At the vdW-DF3-opt2 level, PbSnSeS (Cm) shows an enthalpy of formation of -0.5 eV/atom.

According to r2SCAN+rVV10, In2RbTe4 (Cmce) has an enthalpy of formation of -0.6 eV/atom.

At the r2SCAN+D4 level, Br2NbSe2 (C2/m) shows an enthalpy of formation of -0.9 eV/atom.

According to DFT (r2SCAN), O5SiSr3 (P4/ncc) has an enthalpy of formation of -3.2 eV/atom.

At the r2SCAN+rVV10 level, rock-salt CsF shows an enthalpy of formation of -2.9 eV/atom. When it is measured, the formation enthalpy is -554.7 kJ/mol (B1, 298.15 K).

According to r2SCAN+rVV10, CsTb5S8 (C2/m) has an enthalpy of formation of -2.3 eV/atom.

At the DFT (r2SCAN) level, Nb10O19Ra5 (I4/mmm) shows an enthalpy of formation of -2.8 eV/atom.

According to DFT (r2SCAN), ordered CsPt2Ge1.5Si0.5 (Amm2) has an enthalpy of formation of -0.5 eV/atom.

According to DFT (r2SCAN), GaZr2 (P6_3/mmc) has an enthalpy of formation of -0.5 eV/atom. Experiment gives GaZr2 (I4/mcm) a formation enthalpy of -160.2 kJ/mol (powder, high-temperature direct synthesis calorimetry).

At the DFT (r2SCAN) level, Ga2SiO5 (Pnnm) shows an enthalpy of formation of -2.4 eV/atom.

At the DFT (r2SCAN) level, Ba6O2SnZn (Pmma) shows an enthalpy of formation of -1.4 eV/atom.

At the DFT (r2SCAN) level, Re5Ge3 (I4/mcm) shows an enthalpy of formation of 0.4 eV/atom.

At the DFT (r2SCAN) level, ErPt2 (Fd-3m) shows an enthalpy of formation of -1.2 eV/atom. Experiment gives ErPt2 (Fd-3m) a formation enthalpy of -323.3 kJ/mol, or -1.117 eV/atom (powder, direct synthesis calorimetry).

At the DFT (r2SCAN) level, B2Fe2Ga (Pmmn) shows an enthalpy of formation of -0.1 eV/atom.

According to DFT (r2SCAN), Al4CrMo (F222) has an enthalpy of formation of -0.2 eV/atom.

According to DFT (r2SCAN), I2O6Zn (Pa-3) has an enthalpy of formation of -0.6 eV/atom.

According to DFT (r2SCAN), BaSrO2 (R-3m) has an enthalpy of formation of -2.9 eV/atom.

According to r2SCAN+rVV10, F8TaTl (C2/c) has an enthalpy of formation of -2.9 eV/atom.

According to PBE0, F32NaPa4Tl11 (Amm2) has an enthalpy of formation of -3.0 eV/atom.

According to r2SCAN+rVV10, SiTe (P2_1/c) has an enthalpy of formation of 0.0 eV/atom.

According to r2SCAN+rVV10, As6Na2Si7 (C2/m) has an enthalpy of formation of -0.2 eV/atom.

According to DFT (r2SCAN), SrZnSe2 (Pnma) has an enthalpy of formation of -1.5 eV/atom.

At the r2SCAN+rVV10 level, SbSn2Te (P4/nmm) shows an enthalpy of formation of -0.1 eV/atom.

At the DFT (r2SCAN) level, Mn2O8Sr3 (R-3m) shows an enthalpy of formation of -2.5 eV/atom.

At the DFT (r2SCAN) level, Ga4InO15Sc3TiZn (C2/m) shows an enthalpy of formation of -2.7 eV/atom.

According to DFT (PBEsol), ScCoGa (Pnma) has an enthalpy of formation of -0.6 eV/atom.

At the DFT (r2SCAN) level, Bi2N7P3 (P-42_1m) shows an enthalpy of formation of -0.2 eV/atom.

According to DFT (PBEsol), KLa2Te3 (P6_3/mmc) has an enthalpy of formation of -1.5 eV/atom.

According to DFT (r2SCAN), Mg8Ni3CdSb3Te6 (P3m1) has an enthalpy of formation of -0.7 eV/atom.

According to hybrid DFT (HSE06), NaBiNiWO6 (P21) has an enthalpy of formation of -1.8 eV/atom.

At the DFT (r2SCAN) level, L11 NiCu (R-3m) shows an enthalpy of formation of 0.0 eV/atom.

According to DFT (r2SCAN), Au5CuPt3 (P31m) has an enthalpy of formation of 0.0 eV/atom.